Calculated properties

Within DFT-PBEsol, Fe<sub>2</sub>AlGe (Fmm2, No. 42) (spins alternating (010) planes) is found to have a volume of 11.4 Å³/atom. SbNbO<sub>4</sub> (C2/c, No. 15) was studied in DFT-PBEsol, where its volume equals 12.7 Å³/atom. Experimentally, SbNbO4 (Pna21) has a volume of 13.47 Å³/atom (diffraction). Within PET-OMAD-S (machine-learned potential), Zr2MoSi2 (P4/mbm) is found to have a volume of 16.7 Å³/atom. Within PET-MAD-S 1.6 (machine-learned potential), A-type La<sub>2</sub>O<sub>3</sub> is found to have a volume of 16.3 Å³/atom. Experimentally, La2O3 (Ia-3) has a volume of 18.62 Å³/atom (diffraction). Co<sub>2</sub>Si<sub>3</sub> (P-4c2, No. 116) was studied in SevenNet-0 (machine-learned potential), where its volume equals 12.3 Å³/atom. Within SevenNet-l3i5 (machine-learned potential), Sr<sub>4</sub>In<sub>6</sub>O<sub>12</sub>S (I-43m, No. 217) is found to have a volume of 23.2 Å³/atom. Within MS0, CdHgZn4S6 (P3m1) is found to have a volume of 21.7 Å³/atom. Within MACE-MPA-0 (machine-learned potential), FeCo3Si2 (C2/m) (at 10 GPa) is found to have a volume of 10.4 Å³/atom. Within PET-MAD-S 1.6+D3(BJ) (machine-learned potential), C<sub>2</sub>As<sub>2</sub>F<sub>12</sub>N<sub>2</sub>Te<sub>4</sub> (P2<sub>1</sub>/c, No. 14) (at 3 GPa) is found to have a volume of 16.2 Å³/atom. La<sub>3</sub>Ni<sub>2</sub>S<sub>6</sub> (I4/mmm, No. 139) was studied in DFT-PBEsol, where its volume equals 20.9 Å³/atom. Within PET-OMat-S (machine-learned potential), ordered Sn<sub>0.2</sub>Ge<sub>0.4</sub>Si<sub>0.4</sub> (Imm2, No. 44) is found to have a volume of 24.6 Å³/atom. KMnVF<sub>6</sub> (P312, No. 149) (-1% biaxial strain in the (0001) plane) was studied in DFT (r2SCAN), where its volume equals 15.8 Å³/atom. Within EAM (force field), Ni<sub>2</sub>Pd (P2/m, No. 10) is found to have a volume of 12.4 Å³/atom. Tb<sub>6</sub>FeBi<sub>2</sub> (P-62m, No. 189) was studied in DFT-PBEsol (remark: doubtful), where its volume equals 26.5 Å³/atom. TlSe-type In<sub>0.5</sub>Ga<sub>0.5</sub>Se (at 1 GPa) was studied in DFT (LDA), where its volume equals 23.0 Å³/atom. Se (R-3m, No. 166) was studied in HSE06+D3(BJ), where its volume equals 24.0 Å³/atom. As measured, Se (P21/c) has a volume of 30.28 Å³/atom (diffraction).